BaMnGe (P4/nmm) was studied in WC, where its atomic volume equals 27 Å3/atom. Experiment gives it a volume of 26.73 Å³/atom (diffraction).
Within LDA, Sr3CaZn2 (P4/mmm) is found to have an atomic volume of 32 Å3/atom.
CdMg3Se4 (Pmm2) was studied in SG4, where its atomic volume equals 27 Å3/atom.
Within r2SCAN, Au3VTe4 (P-43m) is found to have an atomic volume of 30 Å3/atom.
AlZr3 (P-6m2) was studied in PBEsol, where its atomic volume equals 21 Å3/atom. In the lab, AlZr3 (Pm-3m) shows a volume of 21.18 Å³/atom (diffraction).
Within SCAN+rVV10, LaBiO2Se (I4mm) is found to have an atomic volume of 19 Å3/atom.
Within PET-MAD-S 1.6 (machine-learned potential), Mg3CdSSeTe2 (Cm) is found to have an atomic volume of 29 Å3/atom.
Ag4CaBi2 (R-3m) was studied in TM, where its atomic volume equals 22 Å3/atom.